Computed values

According to Boltzmann equation in r2SCAN, SrMg3GeN4 (space group Cm, #8) has an off-diagonal share of the lattice thermal conductivity at 300 K from r2SCAN Boltzmann transport of 2.00 %, a κ_L,max/κ_L,min at 300 K (r2SCAN, BTE) of 2.22, a r2SCAN phonon thermal conductivity κ_ph in the direction of poorest heat conduction at 300 K of 5.84 W/(m K), a mean relative phonon linewidth at 300 K (BTE, r2SCAN) of 1.20 % and an average κ_L at 300 K (BTE, r2SCAN) of 8.75 W/(m K).
According to Boltzmann equation in r2SCAN+rVV10, Li2ZnSnSe4 (space group I-42m, #121) has an off-diagonal share of the lattice thermal conductivity at 300 K from r2SCAN Boltzmann transport of 1.05 %, a κ_L,max/κ_L,min at 300 K (r2SCAN, BTE) of 2.00, a lattice thermal conductivity along the least conductive direction at 300 K (BTE, r2SCAN) of 5.88 W/(m K), a mean relative phonon linewidth at 300 K (BTE, r2SCAN) of 1.07 % and an average lattice thermal conductivity at 300 K (r2SCAN+rVV10) of 9.78 W/(m K).
At the Boltzmann equation in r2SCAN level, ordered Cd0.2Zn0.8Se0.8S0.2 (space group Imm2, #44) shows an off-diagonal share of the lattice thermal conductivity at 300 K from r2SCAN Boltzmann transport of 1.91 %, a κ_L,max/κ_L,min at 300 K (r2SCAN, BTE) of 1.35, a lattice thermal conductivity along the least conductive direction at 300 K (BTE, r2SCAN) of 8.19 W/(m K), a mean relative phonon linewidth at 300 K (BTE, r2SCAN) of 1.17 % and a lattice thermal conductivity (κ_xx + κ_yy + κ_zz)/3 at 300 K in r2SCAN of 9.5 W/(m K).
At the Boltzmann equation in r2SCAN level, MgSnO3 (magnesium metastannate) (space group R3c, #161) shows an off-diagonal share of the lattice thermal conductivity at 300 K from r2SCAN Boltzmann transport of 1.00 %, a κ_L,max/κ_L,min at 300 K (r2SCAN, BTE) of 1.24, a r2SCAN phonon thermal conductivity κ_ph in the direction of poorest heat conduction at 300 K of 16.56 W/(m K), a mean relative phonon linewidth at 300 K (BTE, r2SCAN) of 1.00 % and an average κ_L at 300 K (BTE, r2SCAN) of 17.86 W/(m K). Measurements on MgSnO3 (phase not stated) find a thermal conductivity of 0.0761 W/(cm K) (317.3 K, bulk density 5.18 g/cm3, water absorption 0.26%).
At the Boltzmann equation in r2SCAN level, scheelite zirconium orthogermanate shows an off-diagonal share of the lattice thermal conductivity at 300 K from r2SCAN Boltzmann transport of 2.93 %, a κ_L,max/κ_L,min at 300 K (r2SCAN, BTE) of 1.59, a lattice thermal conductivity along the least conductive direction at 300 K (BTE, r2SCAN) of 9.53 W/(m K), a mean relative phonon linewidth at 300 K (r2SCAN) of 1.1 % and an average κ_L at 300 K (BTE, r2SCAN) of 13.27 W/(m K).
According to Boltzmann equation in r2SCAN+rVV10, Si2Se (space group Cmcm, #63) has an off-diagonal share of the lattice thermal conductivity at 300 K from r2SCAN Boltzmann transport of 0.27 % and a mean phonon Γ/ω (r2SCAN+vdW, 300 K) of 0.6 %.
According to Boltzmann equation in r2SCAN, In2GeTe (space group I-42d) has an off-diagonal share of the lattice thermal conductivity at 300 K from r2SCAN Boltzmann transport of 1.76 %, a κ_L,max/κ_L,min at 300 K (r2SCAN, BTE) of 1.11, a lattice thermal conductivity along the least conductive direction at 300 K (BTE, r2SCAN) of 5.16 W/(m K), a mean relative phonon linewidth at 300 K (BTE, r2SCAN) of 0.98 %, an average κ_L at 300 K (BTE, r2SCAN) of 5.53 W/(m K) and a r²SCAN κ_l,avg at T = 300 K and grain size d = 20 nm of 1.51 W/(m K).
According to Boltzmann equation in r2SCAN+rVV10, ordered MgTe0.8S0.2 (space group I-4m2, #119) has an off-diagonal share of the lattice thermal conductivity at 300 K from r2SCAN Boltzmann transport of 1.29 %, a κ_L,max/κ_L,min at 300 K (r2SCAN, BTE) of 1.54, a lattice thermal conductivity along the least conductive direction at 300 K (BTE, r2SCAN) of 5.59 W/(m K), a mean relative phonon linewidth at 300 K (BTE, r2SCAN) of 0.91 % and an average lattice thermal conductivity at 300 K (r2SCAN+rVV10) of 7.62 W/(m K).
At the Boltzmann equation in r2SCAN level, chalcopyrite copper thiogallate shows an off-diagonal share of the lattice thermal conductivity at 300 K from r2SCAN Boltzmann transport of 1.52 %, a κ_L,max/κ_L,min at 300 K (r2SCAN, BTE) of 1.12, a r2SCAN phonon thermal conductivity κ_ph in the direction of poorest heat conduction at 300 K of 10.7 W/(m K), a mean relative phonon linewidth at 300 K (BTE, r2SCAN) of 2.77 % and an average κ_L at 300 K (BTE, r2SCAN) of 11.07 W/(m K). Experiment gives CuGaS2 (I-42d) a thermal conductivity of 9.3 W/(m K) (295 K).
At the Boltzmann equation in r2SCAN+rVV10 level, monoclinic lutetium oxide fluoride shows an off-diagonal share of the lattice thermal conductivity at 300 K from r2SCAN Boltzmann transport of 4.00 %, a r2SCAN+rVV10 anisotropy ratio (max/min) of the lattice thermal conductivity at 300 K of 1.66, a lowest directional κ_L at 300 K (r2SCAN+vdW) of 5.84 W/(m K), a mean phonon Γ/ω (r2SCAN+vdW, 300 K) of 1.8 % and an average κ_L at 300 K (BTE, r2SCAN) of 7.93 W/(m K).
According to Boltzmann equation in r2SCAN, LaY3O6 (space group Ia-3, #206) has an off-diagonal share of the lattice thermal conductivity at 300 K from r2SCAN Boltzmann transport of 9.09 %, a κ_L,max/κ_L,min at 300 K (r2SCAN, BTE) of 1.00, a lattice thermal conductivity along the least conductive direction at 300 K (BTE, r2SCAN) of 7.07 W/(m K), a mean relative phonon linewidth at 300 K (BTE, r2SCAN) of 1.73 %, an average κ_L at 300 K (BTE, r2SCAN) of 7.07 W/(m K) and a r²SCAN κ_l,avg at T = 300 K and grain size d = 20 nm of 2.37 W/(m K).
At the Boltzmann equation in r2SCAN level, chalcopyrite AgGaS2 (space group I-42d) shows an off-diagonal share of the lattice thermal conductivity at 300 K from r2SCAN Boltzmann transport of 11.72 %, a κ_L,max/κ_L,min at 300 K (r2SCAN, BTE) of 1.14, a lattice thermal conductivity along the least conductive direction at 300 K (BTE, r2SCAN) of 0.94 W/(m K), a mean relative phonon linewidth at 300 K (BTE, r2SCAN) of 3.57 % and an average κ_L at 300 K (BTE, r2SCAN) of 1.03 W/(m K). In experiments on it, the thermal conductivity is 1.4 W/(m K) (chalcopyrite).
According to Boltzmann equation in r2SCAN, antifluorite diberyllium carbide has an off-diagonal share of the lattice thermal conductivity at 300 K from r2SCAN Boltzmann transport of 0.70 %, a κ_L,max/κ_L,min at 300 K (r2SCAN, BTE) of 1.00, a lattice thermal conductivity along the least conductive direction at 300 K (BTE, r2SCAN) of 108.89 W/(m K), a mean relative phonon linewidth at 300 K (BTE, r2SCAN) of 0.46 %, an average κ_L at 300 K (BTE, r2SCAN) of 108.89 W/(m K) and a r²SCAN κ_l,avg at T = 300 K and grain size d = 20 nm of 32.34 W/(m K). In the lab, Be2C (Fm-3m) shows a thermal conductivity of 0.209 W/(cm K) (298 to 898 K).
At the Boltzmann equation in r2SCAN+rVV10 level, chalcopyrite copper aluminium disulphide shows an off-diagonal share of the lattice thermal conductivity at 300 K from r2SCAN Boltzmann transport of 1.64 %, a κ_L,max/κ_L,min at 300 K (r2SCAN, BTE) of 1.08, a lattice thermal conductivity along the least conductive direction at 300 K (BTE, r2SCAN) of 7.16 W/(m K), a mean relative phonon linewidth at 300 K (BTE, r2SCAN) of 2.21 % and an average κ_L at 300 K (BTE, r2SCAN) of 7.53 W/(m K).
According to Boltzmann equation in r2SCAN, ZnBe3Te4 (space group P-43m, #215) has an off-diagonal share of the lattice thermal conductivity at 300 K from r2SCAN Boltzmann transport of 0.72 %, a κ_L,max/κ_L,min at 300 K (r2SCAN, BTE) of 1.00, a lattice thermal conductivity along the least conductive direction at 300 K (BTE, r2SCAN) of 24.18 W/(m K), a mean relative phonon linewidth at 300 K (BTE, r2SCAN) of 0.46 % and a lattice thermal conductivity (κ_xx + κ_yy + κ_zz)/3 at 300 K in r2SCAN of 24.18 W/(m K).
According to Boltzmann equation in r2SCAN+rVV10, Hg2Zn2Te3Se (space group C2) has an off-diagonal share of the lattice thermal conductivity at 300 K from r2SCAN Boltzmann transport of 9.80 %, a κ_L,max/κ_L,min at 300 K (r2SCAN, BTE) of 1.25, a lattice thermal conductivity along the least conductive direction at 300 K (BTE, r2SCAN) of 0.79 W/(m K), a mean relative phonon linewidth at 300 K (BTE, r2SCAN) of 4.90 % and an average κ_L at 300 K (BTE, r2SCAN) of 0.90 W/(m K).